Calculated properties

HISS run on Mo2As2P (Cm) finished: theoretical band gap = 0.00 eV
HSE06 run on Ba2RhH5 (I4mm) finished: volume = 16.1 Å³ per atom
PBEsol run on TiIrCo6 (P4/mmm), Ag atom occupying an Ir lattice site (Ag_Ir), 1/4 substitution finished: substitution energy = 1.53 eV
r²SCAN run on CrSi4P4 (P1), Pb atom occupying a P lattice site (Pb_P) (site 1 of 4), 1/16 substitution finished: density of states within about 0.4 eV of the Fermi level = 0.182 states/eV per atom, net spin moment of the cell = 9 μB, largest spin moment on one atom = 2.510 μB
HSE06 run on ZrFe4Si2(001) surface (P4_2/mnm), 3.7 Å thick film finished: density of states within about 0.2 eV of the Fermi level = 0.321 states/eV per atom, spin polarisation near the Fermi level = -99.90 %, largest spin moment on one atom = 3.207 μB
r2SCAN+D3(BJ) run on Ba2Bi2O2Te3(010) surface (C2/m), 4.3 Å thick film finished: ionization potential = 4.88 eV
HISS run on Zr2Ni2GeSb(110) surface (I-42d), 6.3 Å thick film finished: work function = 4.04 eV
OFR2 run on WAs2 (C2/m) finished: density of states within about 0.4 eV of the Fermi level = 0.405 states/eV per atom
HSE06+BSE run on MgZrO3 (R3c) finished: median energy of the optical transitions = 8.800 eV
AM05 run on V2Cr3 (I4/mmm), neutral Cr-on-V antisite, 25-atom cell finished: density of states within about 0.4 eV of the Fermi level = 0.710 states/eV per atom
LDA run on ZrTiS2Se2 (P2/m), free-standing 2D crystal, layer number N = 1 finished: energy of formation = -1.40 eV per atom
LAK run on ZrCoNi5Si6 (Cmm2) (remark: doubtful: it includes the strain energy of another functional's geometry) finished: energy of mixing from ZrCo6Si6 and ZrNi6Si6 in the P6/mmm structure = 2.340 meV/atom
PET-OMat-S (machine-learned potential) run on CaPb (P4/mmm) finished: energy of formation = -0.53 eV per atom [experimental value: formation enthalpy -28.6 kcal/mol, or -0.62 eV/atom (298 K)]
HSE06 run on Cs2MoOBr5(100) surface (I4mm), 15.0 Å thick film finished: ionization potential = 6.73 eV
PBE0 run on La2Y3LuO9 (P3m1), neutral Lu-on-Y antisite defect (Lu_Y) (site 2 of 3), 45-atom supercell finished: theoretical widest gap near the Fermi level = 6.251 eV, theoretical gap between filled and empty levels = 6.251 eV
MS0 run on LaIr4B4(001) surface (P4_2/n), 4.0 Å thick film (remark: doubtful: it includes the strain energy of another functional's geometry) finished: surface energy = 2.15 J/m²
PBEsol run on Ac2VAlO6 (Fm-3m), Pb substituting for Al, 1 in 4 (remark: doubtful: the cell isn't fully relaxed) finished: substitution energy = 9.91 eV
LDA run on Cd5Zn2S7 (P1), Al atom occupying a Cd lattice site (Al_Cd) (site 5 of 5), 1/10 substitution (remark: doubtful: it includes the strain energy of another functional's geometry) finished: substitution energy = 0.13 eV
PET-OMAD-S (machine-learned potential) run on ZnCN2 (I-42d) finished: volume = 13.0 Å³ per atom [experimental value: volume 13.16 Å³/atom (293 K, diffraction)]
HSE06 run on Fe2Co5Ni3 (P3m1) finished: density of states within about 0.4 eV of the Fermi level = 0.385 states/eV per atom, spin polarisation near the Fermi level = -48.13 %, largest spin moment on one atom = 3.037 μB
HSE06 run on SnGeSi6 (P3m1), neutral Ge-on-Sn antisite defect (Ge_Sn), 32-atom supercell, elemental reference states (remark: doubtful: it includes the strain energy of another functional's geometry) finished: defect formation energy = -0.54 eV
SG4 run on AuSn5Sb4 (I4/mmm), (100) surface, 6.4 Å film finished: work function = 4.34 eV
HSE12s run on L12 TaIr3, Rh atom occupying an Ir lattice site (Rh_Ir), 1/24 substitution finished: density of states within about 0.4 eV of the Fermi level = 0.220 states/eV per atom
r²SCAN run on Zr4CSb2As, film with its surfaces parallel to the (11-20) planes, roughly 7 Å in thickness, outermost Sb sites occupied by Bi finished: work function = 4.07 eV